formula	symmetry	system	method	cell volume per atom [Å3/atom]	experimental value
tetragonal SnYbAs	P4/nmm	-	GGA-PBEsol	25	-
tetragonal CsRb$_{2}$TaO$_{8}$	I$\bar{4}$2m	-	r²SCAN	18	-
orthorhombic RuTaP	Pnma	-	r²SCAN	14	-
TaSCl2	C2/m	-	r2SCAN+rVV10	23	-
hexagonal PtMgLi	P$\bar{6}$m2	-	r²SCAN	15	-
ErScO3	R3c	no spin	r²SCAN	13	-
orthorhombic carbon nitride	Cmcm	-	r2SCAN+rVV10	10	-
tetragonal Pd$_{2}$BaAs$_{2}$	P4/mmm	-	r2SCAN+rVV10	22	-
trigonal Ba$_{2}$Na$_{4}$O	P$\bar{3}$m1	-	r2SCAN+rVV10	36	-
tetragonal MnSrSbF	P4/nmm	-	r²SCAN	22	-
orthorhombic AuYbSi	Imm2	-	r²SCAN	20	volume = 19.49 Å³/atom (diffraction)
orthorhombic PdK$_{2}$As$_{2}$	Cmcm	-	r2SCAN+rVV10	27	-
Ta3TeSe5	P3m1	-	r²SCAN	24	-
Na5AgSb2S6	Pm	-	r²SCAN	25	-
orthorhombic GaRuCoY$_{2}$	Imm2	-	r²SCAN	19	-
orthorhombic MgCs$_{2}$H$_{4}$	Pnma	-	r2SCAN+rVV10	23	volume = 23.59 Å³/atom (diffraction)